compound, space group, case, experiment, method, result
wurtzite AlN, P63mc, "+2% biaxial strain in the (0001) plane, other dimensions held", -, MEAM (force field), energy difference ΔE with respect to the unstrained lattice 13.04 meV per atom; average in-plane stress (tensile positive) 9.507 GPa
fluorite-type NbH2, -, -, volume 7.92 Å³/atom (diffraction), DFT-LDA, atomic volume 7.5 Å3/atom
antifluorite Rb2S, Fm-3m, uniaxial strain ∥ [001]: +0.75%, "unstrained Rb2S (cubic, Fm-3m): density 2.91 g/cm³ (298 K)", r2SCAN meta-GGA, density ρ 2.861 g cm⁻³; average nearest-neighbor distance 3.370 Å; minimum first-shell distance around S 3.370 Å; maximum distance from S to its first-shell neighbors 3.370 Å; average transverse strain -0.205 %
AgCu2Sn, P-6m2, -, -, r2SCAN meta-GGA, calculated band gap Eg 0.00 eV